DFT results

InAlS2 in C2
functional: DFT (r2SCAN)
remark: doubtful: this method may have relaxed the cell to another structure than the given one
electron effective mass: 0.63 mₑ

BaSrBiAsO₆ in R3, no. 146
functional: PET-OMat-S (machine-learned potential)
incompressibility: 123 GPa

tin dioxide in Ibam, no. 72
functional: rMS-RPBEl
volume per atom: 18 Å3/atom
lab value: SnO2 (P42/mnm): volume = 11.92 Å³/atom (diffraction)

h-BN-type magnesium oxide, ε_biax = +0.75% in the (112̄0) plane
functional: TPSSh
volume per atom: 11 Å3/atom
lab value: unstrained MgO (Fm-3m): volume = 9.33 Å³/atom (diffraction)

HfNi₅ in Cmmm, no. 65, ε_biax = +3% in the (100) plane
functional: DFT (r2SCAN)
remark: without LO-TO splitting
top zone-centre optical mode: 253 cm⁻¹

tin selenide in Fmm2, no. 42, at a pressure of 1 GPa
functional: r²SCAN+rVV10
computed band gap: 0.0 eV
lab value: SnSe (Pnma) at ambient pressure: band gap = 0.9 eV (approximate)

ordered Sn₁.₅Si₁.₅N₄ in R3̄m, no. 166
functional: DFT (r2SCAN)
volume per atom: 11 Å3/atom

Mg₅CdSe₆ in P31m, no. 157
functional: PET-OMAD-S (machine-learned potential)
volume per atom: 26 Å3/atom